optPBE-vdW gives BeCuAuSiSe4 in I-4 an E_form of -0.29 eV per atom.

PBEsol predicts that Zr3Sc3Ru2Au4 in I4/mmm has a K0 of 147 GPa.

SCAN+rVV10 gives ordered BaS0.75Se0.25 in Pm-3m a calculated minimum direct energy gap of 2.456 eV.

HSE06 gives AuBiS2 in R-3m (+1.5% biaxial strain in the (0001) plane) (remark: without LO-TO splitting) a maximum zone-center phonon frequency (no LO-TO splitting) of 386 cm-1.

r2SCAN gives CdZn3SeTe3 in R3m a lowest optical-branch frequency at the BZ center (negative for an imaginary mode) of 30.75 cm-1, an average ε∞ of 7.505 and a polarization-averaged long-wavelength refractive index of 2.740.

r2SCAN gives Cd5S3SeTe in Imm2 a lowest optical-branch frequency at the BZ center (negative for an imaginary mode) of 30.18 cm-1, an average lattice thermal conductivity at 300 K of 4.432 W m⁻¹ K⁻¹ and an average κL at 300 K (isotopically pure) of 4.507 W m⁻¹ K⁻¹.

rVV10 predicts that L12 ScRh3 has a mean atomic volume of 15.5 Å³ per atom. When ScRh3 (Pm-3m) is measured, the volume is 14.81 Å³/atom (diffraction).

r2SCAN gives Li2MgIr3Ni3Ga3 in Imm2 an electronic DOS in a window of about ±0.4 eV centered on the Fermi energy of 0.281 states/eV per atom, a maximum phonon frequency at Γ (simulation cell) of 467.7 cm-1 and an E_mix (ref. MgIrNiGa and LiIrNiGa, both F-43m) of -6.949 meV atom⁻¹.

SG4 gives Mo3In in Pm-3n an electronic DOS in a window of about ±0.2 eV centered on the Fermi energy of 0.522 states/eV per atom.

MS-PBEl predicts that ZrCoNiSi2 in I-4m2 has an E_form of -0.78 eV per atom.

r2SCAN predicts that Ta2HfAl9 in Fmmm has an electronic DOS in a window of about ±0.4 eV centered on the Fermi energy of 0.224 states/eV per atom.

r2SCAN gives WPd3 in I4/mmm (pressure: 5 GPa) a volume change of -1.895 %.

r2SCAN predicts that ordered Ga0.2Al0.8As in I-4m2 has a mean atomic volume of 22.9 Å³ per atom.

PBEsol predicts that Y2CoNiIn4 in Amm2 has a K0 of 92 GPa.

PBEsol predicts that CoPdNi4 in P3m1 (+2.4% uniaxial strain along [11-20], other dimensions held) has a lowest optical-branch frequency at the BZ center (negative for an imaginary mode) of 65.43 cm-1.

PBEsol predicts that RbAlO2 in I-42d has a mean atomic volume of 15.4 Å³ per atom. As measured, RbAlO2 (Fd-3m) has a volume of 15.47 Å³/atom (diffraction).

MACE-MPA-0 (machine-learned potential) predicts that YNi in Cmcm has a mean atomic volume of 20.3 Å³ per atom. As measured, YNi (Pnma) has a volume of 20.34 Å³/atom (diffraction).

PBEsol predicts that ScAu2Sn in P4/mmm has a C13 of 102.9 GPa, a C33 of 162.3 GPa, a C44 of 44.08 GPa, a Drude ħω_p (rms average over x, y and z) of 6.270 eV, a bare in-plane plasma frequency ωp,ab of 5.279 eV and a ħω_p,c of 7.886 eV.

r2SCAN-L gives Ir3Ga2Al in P4/mmm an electronic DOS in a window of about ±0.2 eV centered on the Fermi energy of 0.406 states/eV per atom.

r2SCAN predicts that CuPb2P3 in Imm2 has a Debye temperature from elastic constants of 241.3 K.

PBEsol predicts that HgS in Pmmn has a calculated minimum direct energy gap of 0.161 eV. When HgS (α (cinnabar, hexagonal), P3121) is measured, the band gap is 2.0 eV.

sX-LDA predicts that CsAlS2 in C2/c (+2.4% uniaxial strain along [010], other dimensions held) has a calculated minimum direct energy gap of 3.758 eV.

MS2 predicts that ScNb2Al4 in I4/mmm has an electronic DOS in a window of about ±0.2 eV centered on the Fermi energy of 0.399 states/eV per atom.

r2SCAN predicts that delafossite CuInO2 in R-3m has a mean atomic volume of 13.7 Å³ per atom. Experimentally, CuInO2 (R-3m) has a volume of 13.60 Å³/atom (diffraction).

r2SCAN+D3(BJ)-ATM predicts that HfTe2S in P21/m has a mean atomic volume of 25.6 Å³ per atom.

r2SCAN predicts that Co2Si in Fm-3m has a cell parameter a of 5.226 Å, a D_calc of 6.792 g/cm^3, an average distance from each atom to its closest neighbor of 2.263 Å, a minimum first-shell coordination distance d_min of Si of 2.263 Å and a maximum first-shell Si–neighbour separation r_max of 2.263 Å. Measurements on Co2Si (Pnma) find a density of 7.28 g/cm³ (273 K).

HSE12 gives C11b Cr2Al in I4/mmm (+2% uniaxial strain along [100]) (remark: without LO-TO splitting) a maximum zone-center phonon frequency (no LO-TO splitting) of 447 cm-1.

r2SCAN gives BaWAs3 in C2/m (pressure: 3 GPa) a lowest optical-branch frequency at the BZ center (negative for an imaginary mode) of 54.52 cm-1.

r2SCAN+D3(BJ) gives Li2CaMgBr6 in R3 (remark: doubtful: it includes the strain energy of another functional's geometry) an E_form of -2.06 eV per atom.

HSE06 gives Th2SiGeSe2 in Immm (remark: doubtful: the cell and its end members may not have kept one structure) an E_mix (ref. ThSiSe and ThGeSe, both I4/mmm) of 2.366 meV atom⁻¹.

r2SCAN predicts that α-GeTe in R3m (+1.5% shear strain between [0001] and [1-100]) has a lowest optical-branch frequency at the BZ center (negative for an imaginary mode) of 104.7 cm-1.

LDA predicts that YTlSSe in P-6m2 (uniaxial strain ∥ [0001]: -3.6%) has an energy relative to the unstrained structure of 7.854 meV atom⁻¹ and a uniaxial stress (tension positive) of -2.661 GPa.